How well do first-principles methods describe Sc(OH)Br2·5H2O (P-1)?

Volume: calculated: r2SCAN+rVV10 11.25 Å³/atom | expt.: 11.71 Å³/atom (293 K, diffraction)